GeC in P3m1, -1.5% biaxial strain in the (0001) plane; HSE06@PBE; calculated direct band gap 4.310 eV
Na2SiO3 in Cmc21, -1.2% biaxial strain in the (010) plane; DFT (PBEsol); energy relative to the unstrained structure 1.545 meV per atom; average in-plane normal stress (+ tensile, − compressive) -1.420 GPa
GaPO4 (gallium(III) phosphate) in Pnma, with the lattice vectors of InPO4; DFT (PBEsol); conduction-band effective mass 0.40 m_0
Ni9PtFeMn in Amm2; DFT (PBEsol); V/N 11 Å³/atom
rutile-type calcium dibromide in P42/mnm; GW (G0W0@PBE); calculated direct band gap 6.619 eV
lonsdaleite germanium, biaxial ε_∥ = +3.6%, (10-10) plane; DFT (PBE); V/N 25 Å³/atom; vs experiment: unstrained Ge (Fd-3m): volume = 22.63 Å³/atom (298 K, diffraction)
Ba2TiFeO6 in P4/mmm; DFT (PBEsol); total magnetic moment per atom 0.3 μ_B/atom
Zr2Hf3N5 in Immm, biaxial ε_∥ = -2%, (100) plane; r2SCAN meta-GGA; lattice parameter along the a axis 3.256 Å; b lattice parameter 4.452 Å; lattice parameter c 15.75 Å; volumetric mass density 11.46 g/cc; average nearest-neighbor distance 2.226 Å; shortest N–neighbor distance in the first coordination shell 2.226 Å
bromellite (beryllium monoxide), ε_[0001] = +1.5%, uniaxial; DFT (PBEsol); lowest q = 0 optical phonon frequency ν_opt (minus sign if imaginary) 319.5 cm-1; mean high-frequency relative permittivity 3.129; vs experiment: unstrained BeO (alpha, P63mc): electronic permittivity = 3 (300 K, approximate)
MgAg6Cl8 in Fm-3m, -0.8% biaxial strain in the (110) plane; PBE0@PBE; calculated direct band gap 3.369 eV
Al2CoTi in Fm-3m, with the lattice vectors of FeCoAl2; PW91; calculated band-gap energy 0.0 eV
Co2Al13Pb in Amm2; DFT (PBE); volumetric mass density 4.243 g/cc; average nearest-neighbor distance 2.627 Å; lattice parameter along the a axis 9.614 Å; b lattice parameter 5.713 Å; lattice parameter c 9.631 Å; average Pb-site bond length (12 nearest neighbors) 2.994 Å
GaInTe2 in P-6m2; SevenNet-l3i5+D3(BJ) (machine-learned potential); Voigt–Reuss–Hill shear modulus 10.54 GPa; Young's modulus (Voigt–Reuss–Hill average) 27.92 GPa; elastic constant C11 54.85 GPa; elastic constant C12 25.93 GPa; elastic constant C13 15.10 GPa; elastic constant C33 31.32 GPa
C11b Zr2Cu; r2SCAN meta-GGA; average DOS within approximately ±0.2 eV of the Fermi level 0.550 states/eV per atom; mean magnitude of the group velocity on the Fermi surface 4.160 10⁵ m/s
fluorite calcium difluoride; DFT (PBEsol); Voigt–Reuss–Hill shear modulus 43.18 GPa; Young's modulus (Voigt–Reuss–Hill average) 110.5 GPa; elastic constant C11 162.2 GPa; elastic constant C12 44.54 GPa; elastic constant C44 35.04 GPa; vs experiment: shear modulus = 42.4 GPa (fluorite, 298 K, Voigt-Reuss-Hill average), Young's modulus = 110 GPa, C11 = 164 GPa (fluorite, single crystal), C12 = 44.8 GPa (fluorite, single crystal, 298 K), C44 = 34.7 GPa (cubic, single crystal, 298 K)
NiPtCo2Si4 in Pm; DFT (PBEsol); lattice parameter along the a axis 5.180 Å; b lattice parameter 3.318 Å; lattice parameter c 5.802 Å; volumetric mass density 8.059 g/cc; average nearest-neighbor distance 2.289 Å; angle β between the conventional lattice vectors a and c 90.23 °
Li4BN2Cl in P4/mmm; DFT (PBEsol); bulk modulus K 14 GPa
HfTiO4 (hafnium titanate) in I-4m2; HSEsol; calculated direct band gap 4.107 eV
NbW2TiC4 in Pmm2, at 5 GPa; LAK; average DOS within approximately ±0.2 eV of the Fermi level 0.499 states/eV per atom
LiNbO2 (lithium niobite) in P63/mmc, biaxial ε_∥ = +1%, (0001) plane; DFT (PBE); calculated band-gap energy 1.6 eV
BiSnSbS4, two-dimensional (2D) nanosheet; revPBE (remark: doubtful); ionization potential (IP) 5.8 eV
GeSi11 in P-4m2, +3.6% biaxial (001) strain at constant perpendicular cell length; DFT (PBE); conduction-band effective mass 0.28 m_0
LiInO in P4/mmm, biaxial ε_∥ = +0.5%, (001) plane; DFT (PBE); V/N 14 Å³/atom
Si3C2Ge in P3m1; rev-vdW-DF2 (remark: doubtful: the average over energy may be far from the value at the Fermi level itself, and can even change the other way); average DOS within approximately ±0.4 eV of the Fermi level 0.224 states/eV per atom
SnIn2Ag9 in P-3m1; WC; V/N 18 Å³/atom
Lu2CdS4 in Fd-3m; DFT (PBEsol); formation energy from the elements -1.7 eV/atom
MoS3, sheet, +0.75% uniaxial strain along a shortest lattice vector; DFT (PBE) (remark: doubtful: the cell may not be fully relaxed); b lattice parameter 6.717 Å; z_max − z_min of the atomic positions 6.993 Å; in-plane transverse strain 0.646 %
MnS (manganous sulfide) in Fm-3m; r2SCAN meta-GGA (remark: not the ground state); total magnetic moment per atom 2.4 μ_B/atom
Sc2Al2As3N in I4/mmm; MACE-MPA-0 (machine-learned potential); V/N 18 Å³/atom
La2FeAlO6 in P4/mmm; DFT (PBE); lattice parameter along the a axis 3.818 Å; lattice parameter c 7.712 Å; volumetric mass density 6.745 g/cc; average nearest-neighbor distance 2.063 Å
Pd6FeMn in P4/mmm, with the lattice vectors of MnFeNi6; DFT (PBEsol); average nearest-neighbor distance 2.474 Å; average Pd-site bond length (12 nearest neighbors) 2.479 Å
PdNi2TaTi2Ge3 in Amm2, biaxial ε_∥ = -1.5%, (001) plane; DFT (PBE) (remark: doubtful: the average over energy may be far from the value at the Fermi level itself, and can even change the other way); average DOS within approximately ±0.2 eV of the Fermi level 0.524 states/eV per atom